When Ba₂NiScGeO₃ (space group P4/nmm, #129) is calculated with r²SCAN+rVV10, the heat of formation is -2.52 eV/atom.

When molybdenum technetium silicide (MoTc₂Si) (space group Fm3̄m, #225) is calculated with revTPSS, the heat of formation is -0.33 eV/atom.

When BaSrCuScO₃Te (space group P4/nmm, #129) is calculated with r²SCAN+rVV10, the heat of formation is -2.66 eV/atom.

When In₃Se₄S (space group R3̄m, #166) is calculated with r²SCAN+rVV10, the heat of formation is -0.53 eV/atom.

When rubidium aluminum oxide (Rb₃Al₁₁O₁₈) (space group Cm, #8) is calculated with r²SCAN+rVV10, the heat of formation is -3.12 eV/atom.

Experimentally, Cu3Sn (phase not stated) has a formation enthalpy of -30.1 kJ/mol. We ran r²SCAN+rVV10 on the Cu-Sn compound Cu₃Sn (space group P6₃/mmc, #194) and found that its heat of formation is 0.01 eV/atom.

In the lab, V2O5 (Pmmn) shows a formation enthalpy of -373 kcal/mol (298 K). We ran DFT-HSE06 on vanadium oxide (V₂O₅) (space group P4/nmm, #129) and found that its heat of formation is -2.32 eV/atom.

We ran r²SCAN+U on Mg₄V₄SiP₁₅O₄₈ (space group P1, #1) and found that its heat of formation is -2.60 eV/atom.

We ran DFT-r2SCAN on silver vanadium oxide (Ag₃VO₄) (space group C2/c, #15) and found that its heat of formation is -1.26 eV/atom.

We ran r²SCAN+rVV10 on magnesium mercury telluride (MgHg₂Te₃) (space group P3m1, #156) and found that its heat of formation is -0.44 eV/atom.

We ran DFT-PBEsol on La₂BN₃ (space group C2/m, #12) and found that its heat of formation is -1.27 eV/atom.

We ran DFT-r2SCAN on Sc₈InSe₃S₉ (space group P3̄m1, #164) and found that its heat of formation is -1.95 eV/atom.

When Zr₁₀ON₁₀ (space group R3m, #160) is calculated with DFT-r2SCAN, the heat of formation is -2.00 eV/atom.

We ran DFT-r2SCAN on copper manganese sulfide (CuMnS₂) (space group I4̄2d, #122) and found that its heat of formation is -0.69 eV/atom.

We ran DFT-PBEsol on Tl₃HgCdTa₃O₁₄ (space group C2/c, #15) and found that its heat of formation is -1.78 eV/atom.

When the Zr-Rh-Au compound ZrRh₃Au₂ (space group P3̄m1, #164) is calculated with DFT-r2SCAN, the heat of formation is -0.46 eV/atom.

When indium gallium aluminum antimonide (InGaAl₂Sb₄) (space group I4̄2m, #121) is calculated with DFT-r2SCAN, the heat of formation is -0.25 eV/atom.

We ran DFT-r2SCAN on Be2TiN2 (space group P-3m1) (no spin) and found that its heat of formation is -1.23 eV/atom.

We ran vdW-DF3-opt2 on ordered W₀.₅Mo₀.₅S₂ (space group Pm, #6) and found that its heat of formation is -0.94 eV/atom.

Experiment gives PtAl2 (Fm-3m) a formation enthalpy of -252 kJ/mol, or -0.8706 eV/atom (quoted from the de Boer and Pretorius compilations). We ran DFT-r2SCAN on fluorite-type PtAl₂ (space group Fm3̄m, #225) and found that its heat of formation is -0.97 eV/atom.

We ran r²SCAN+rVV10 on Hg2CdBe3Te6 (space group I-42d) and found that its heat of formation is -0.36 eV/atom.

When hafnium zirconium sulfide (HfZr₂S₃) (space group P4/nmm, #129) is calculated with r²SCAN+rVV10, the heat of formation is -1.62 eV/atom.

When Sc3Cu5 (space group P-62m) is calculated with DFT-r2SCAN, the heat of formation is -0.17 eV/atom.

When K3CuF6 (space group Ia-3) is calculated with DFT-r2SCAN, the heat of formation is -2.50 eV/atom.

We ran DFT-r2SCAN on vanadium gold carbide (V₃₆Au₁₂C₂₅) (space group P31m, #157) and found that its heat of formation is -0.51 eV/atom.

We ran DFT-r2SCAN on sodium tantalum nitride (Na₃Ta₈N₁₂) (space group C2/m, #12) and found that its heat of formation is -1.16 eV/atom.

When Al8OsW11O48 (space group P2) is calculated with DFT-r2SCAN, the heat of formation is -2.50 eV/atom.

We ran DFT-r2SCAN on calcium tin oxide (Ca₂SnO₄) (space group Pbam, #55) and found that its heat of formation is -2.74 eV/atom.

When In4N3 (space group P-4m2) is calculated with r²SCAN+rVV10, the heat of formation is -0.08 eV/atom.

When sodium scandium bromide (Na₃ScBr₆) (space group P2₁/c, #14) is calculated with r²SCAN+rVV10, the heat of formation is -1.85 eV/atom.

When Zn₂(C₂H₈N₂)(HPO₃)₂ (space group P2₁/c, #14) is calculated with DFT-r2SCAN, the heat of formation is -1.00 eV/atom.

When the Sr-Pt-Al compound SrPt₃Al₂ (space group P6/mmm, #191) is calculated with DFT-r2SCAN, the heat of formation is -1.11 eV/atom.